Calculated properties

Calculations on B3N2P (Cm) with DFT (LDA) yield a calculated electronic band gap of 0.76 eV.

With PBE+D3(BJ), we obtain for LaBiAl2O6 (P4/nbm) a calculated electronic band gap of 2.79 eV.

With HSEsol, we obtain for In3NPAs (P3m1) a calculated electronic band gap of 0.00 eV.

Calculations on Na3BiO4 (Cmmm) (-0.8% biaxial strain in the (001) plane) with DFT-PBE yield a calculated electronic band gap of 0.83 eV. Measurements on unstrained Na3BiO4 (monoclinic, P2/c) find a band gap of 2.61 eV (powder).

Calculations on fluorite ThO2 (+1.8% shear strain between [001] and [110]) with vdW-DF-cx yield a calculated electronic band gap of 4.42 eV. As measured, unstrained ThO2 (fluorite (cubic), Fm-3m) has a band gap of 5.4 eV (single crystal, spectroscopic ellipsometry).

Calculations on W3MoO12 (Amm2) with HSE06@PBE (remark: doubtful: the step to a band edge, which was taken from another method's bands, may not hold here) yield a calculated electronic band gap of 1.89 eV.

Calculations on PdAu (R-3m) with rev-vdW-DF2 yield a calculated electronic band gap of 0.00 eV.

Calculations on Pb3ZrHf2O9 (P4mm) with DFT-HSE06 yield a calculated electronic band gap of 3.23 eV.

Calculations on an ultrathin sheet of WTeSe with DFT (LDA) yield a calculated electronic band gap of 1.26 eV.

With DFT-PBE, we obtain for Sn4SiGe5 (Imm2) (+3% uniaxial strain along [010]) a calculated electronic band gap of 0.00 eV.

Calculations on TiMoSTe3 (P3m1) (-2.25% uniaxial strain along [0001]) with r2SCAN+rVV10 (remark: doubtful: so small a gap may close between the k-points) yield a calculated electronic band gap of 0.03 eV.

Calculations on YReRu2Si2 (Cmmm) (+1% uniaxial strain along [100]) with DFT-PBE yield a calculated electronic band gap of 0.00 eV.

Calculations on In2GaAlS6 (P-6m2) (at 2 GPa) with HSE06@PBE yield a calculated electronic band gap of 1.45 eV.

With PBE0@PBE, we obtain for Ga4Se3S (P3m1) (-1.2% biaxial strain in the (0001) plane) a calculated electronic band gap of 2.63 eV.

Calculations on Ta2WCo9 (R3m) with DFT-r2SCAN yield a calculated electronic band gap of 0.00 eV.

Calculations on ScYGa2N4 (Pm) with DFT-HSE06 yield a calculated electronic band gap of 2.95 eV.

Calculations on ZrGe2S2O4 (P1) with PBE+U yield a calculated electronic band gap of 1.97 eV.

With GLLB-SC, we obtain for K2AuAs (Cmcm) a calculated electronic band gap of 2.35 eV.

Calculations on an ultrathin sheet of MoSe2 with WC yield a calculated electronic band gap of 1.65 eV.

Calculations on HfSnO4 (Pnc2) with PBE0@PBE yield a calculated electronic band gap of 5.55 eV.

Calculations on NaGaO2 (Pna21) with HSE06@PBE yield a calculated electronic band gap of 4.64 eV.

Calculations on ZnAl6SnN8 (Pm) (-3% uniaxial strain along [010]) with HSE06@PBE yield a calculated electronic band gap of 3.46 eV.

With DFT-PBEsol, we obtain for CuAu-ordered GaAlN2 (+3% shear strain between [110] and [001]) a calculated electronic band gap of 2.74 eV.

Calculations on MgCdZnO3 (P3m1) (+3% uniaxial strain along [0001]) with GW (G₀W₀@PBE) yield a calculated electronic band gap of 1.05 eV.